{"formula": "Y2BiSb3O8Br2", "sg": "No. 107", "xc": "MACE-MPA-0+D3(BJ) (machine-learned potential)", "polycrystalline transverse sound velocity [km/s]": 2.670, "θ_D from the mean sound velocity [K]": 349.7}
{"formula": "ordered AlSe0.5S0.5", "case": "V_Al^{0} (next to 1 Al and 3 S) in a sheet, supercell size: 36 atoms", "xc": "HSE03", "remark": "doubtful", "electron affinity (EA) [eV]": 5.76}
{"formula": "(1 0 0) NaMnP surface", "sg": "No. 129", "case": "d_slab = 7.5 Å", "xc": "LDA", "density of states within about 0.2 eV of the Fermi energy [states/eV per atom]": 0.658, "spin polarization near the Fermi level [%]": -59.99, "largest on-site spin moment [μ_B]": 2.768}
{"formula": "massicot (plumbous oxide)", "measured": "volume 19.22 Å³/atom (diffraction)", "xc": "r²SCAN+D3(BJ)", "atomic volume [A^3/atom]": 19.4}